Simulation summary

We ran r2SCAN meta-GGA on a neutral zinc antisite on the copper site in Cu2ZnO4 [#15] (28-atom cell) and found that its calculated widest gap near the Fermi level is 0.322 eV and its calculated gap between filled and empty levels is 0.322 eV.

We ran r2SCAN meta-GGA on a cadmium-for-zinc substitution in RbZnInAs2 [#12] (1 in 6) and found that its calculated widest gap near the Fermi level is 0.722 eV and its calculated gap between filled and empty levels is 0.722 eV.

We ran HSE06 hybrid DFT on an oxygen-for-nitrogen substitution (site 3 of 8) in Sc3InAl4N8 [#6] (12.5% O) and found that its calculated widest gap near the Fermi level is 1.856 eV and its calculated gap between filled and empty levels is 0.000 eV.

When undoped LuVO4 (I41/amd) is measured, the band gap is 3.79 eV (normal-incidence reflectance maximum). When an yttrium-for-lutetium substitution in zircon-type lutetium orthovanadate (1 in 6) is calculated with HSE06 hybrid DFT, the calculated widest gap near the Fermi level is 4.481 eV and the calculated gap between filled and empty levels is 4.481 eV.

When a lead-for-scandium substitution in Y2ScAlO6 [#148] (1 in 4) is calculated with evGW0@r2SCAN, the calculated widest gap near the Fermi level is 2.026 eV and the calculated gap between filled and empty levels is 1.886 eV.

In the lab, In2Ge2O7 (C2/m) shows a band gap of 4.43 eV. When In2Ge2O7 [I41/amd] is calculated with DSH, the calculated widest gap near the Fermi level is 3.953 eV and the calculated gap between filled and empty levels is 3.953 eV.

When a molybdenum-for-titanium substitution in ilmenite-type nickel titanate (1 in 8) is calculated with HSE06 hybrid DFT (remark: not the ground state; doubtful), the calculated widest gap near the Fermi level is 1.671 eV, the calculated gap between filled and empty levels is 1.671 eV, the net spin moment of the cell is 14 μB and the largest spin moment on one atom is 1.713 μB.

When a neutral rubidium vacancy defect in CsRbAgSb [#11] (32-atom cell) is calculated with HSE06 hybrid DFT, the calculated widest gap near the Fermi level is 1.523 eV, the calculated gap between filled and empty levels is 0.000 eV, the net spin moment of the cell is 1 μB and the largest spin moment on one atom is 0.173 μB.

When PdSe6Cl2 [#14] is calculated with r2SCAN meta-GGA, the calculated widest gap near the Fermi level is 1.230 eV and the calculated gap between filled and empty levels is 1.230 eV.

Experiment gives undoped TiS2 (C6 (CdI2 type), P-3m1) an optical gap of 0.7 eV (298 K, near-stoichiometric, slightly Ti-rich). We ran r2SCAN+rVV10 on Zr substituting for Ti in 1T-TiS2 [P-3m1] (1 in 9) and found that its calculated widest gap near the Fermi level is 0.260 eV and its calculated gap between filled and empty levels is 0.260 eV.

When undoped Mg3V2O8 (Cmce) is measured, the optical gap is 3.85 eV (fundamental absorption boundary, optical absorption). We ran DFT (PBEsol) on a titanium-for-vanadium substitution in magnesium orthovanadate (Mg3V2O8) [#64] (1 in 4) and found that its calculated widest gap near the Fermi level is 3.092 eV and its calculated gap between filled and empty levels is 0.000 eV.

When a calcium-for-yttrium substitution in NaYPO4F [#12] (1 in 4) is calculated with r2SCAN+D3(BJ), the calculated widest gap near the Fermi level is 6.303 eV and the calculated gap between filled and empty levels is 0.000 eV.

When a platinum-for-germanium substitution (6-fold site) in germanium nitride (Ge3N4) [#141] (1 in 12) is calculated with HSE06 hybrid DFT, the calculated widest gap near the Fermi level is 3.164 eV and the calculated gap between filled and empty levels is 3.164 eV.

When an oxygen-for-nitrogen substitution in P4N3Cl11 [#146] (1 in 6) is calculated with HSE03, the calculated widest gap near the Fermi level is 1.781 eV, the calculated gap between filled and empty levels is 1.781 eV, the net spin moment of the cell is 1 μB and the largest spin moment on one atom is 0.218 μB.

We ran SCAN on Sc3InN4 [#139] and found that its calculated widest gap near the Fermi level is 0.992 eV and its calculated gap between filled and empty levels is 0.992 eV.

When a bromine-for-sulfur substitution (site 1 of 3) in TeS [#1] (8.33% Br) is calculated with HSE06+D3(BJ), the calculated widest gap near the Fermi level is 0.481 eV and the calculated gap between filled and empty levels is 0.000 eV.

Experimentally, undoped AgInTe2 (I-42d) has a band gap of 0.96 eV. We ran DD-r2SCANH on a hafnium-for-silver substitution in chalcopyrite silver indium telluride (1 in 10) and found that its calculated widest gap near the Fermi level is 0.764 eV.

In the lab, undoped CuGaS2 (chalcopyrite, I-42d) shows a band gap of 2.5 eV (298 K). We ran N12 on an indium-for-gallium substitution in chalcopyrite copper gallium sulfide (1 in 8) and found that its calculated widest gap near the Fermi level is 1.197 eV and its calculated gap between filled and empty levels is 1.197 eV.

We ran HSE06 hybrid DFT on a neutral Ga vacancy (site 1 of 3) in Ga5AlN6 [C222] (24-atom cell) (remark: doubtful: the cell, or its vacuum, may be too small for this result) and found that its calculated widest gap near the Fermi level is 1.193 eV, its calculated gap between filled and empty levels is 1.193 eV, its net spin moment of the cell is 1 μB and its largest spin moment on one atom is 0.428 μB.

In the lab, undoped CaMoO4 (tetragonal scheelite, I41/a) shows a band gap of 4.5 eV (single crystal, optical absorption). We ran r2SCAN meta-GGA on a strontium-for-calcium substitution in scheelite-type calcium molybdate (25% Sr) and found that its calculated widest gap near the Fermi level is 3.890 eV and its calculated gap between filled and empty levels is 3.890 eV.

We ran DD-PBE0 on a neutral oxygen vacancy defect (next to 4 Y) in Y6IrO12 [#148] (38-atom cell) and found that its calculated widest gap near the Fermi level is 1.710 eV, its calculated gap between filled and empty levels is 1.710 eV, its net spin moment of the cell is 4 μB and its largest spin moment on one atom is 1.048 μB.

When an yttrium-for-indium substitution in wolframite indium tantalate [#13] (1 in 4) is calculated with HSE06 hybrid DFT, the calculated widest gap near the Fermi level is 5.376 eV and the calculated gap between filled and empty levels is 5.376 eV.

We ran HSE06 hybrid DFT on Rb2CoNi2S4 [Fmmm] and found that its calculated widest gap near the Fermi level is 2.200 eV, its calculated gap between filled and empty levels is 2.200 eV and its largest spin moment on one atom is 1.083 μB.

When a neutral Sb vacancy (site 3 of 3) in In6P2AsSb3 [Pmm2] (24-atom cell) is calculated with HSE06 hybrid DFT, the calculated widest gap near the Fermi level is 0.213 eV and the calculated gap between filled and empty levels is 0.000 eV.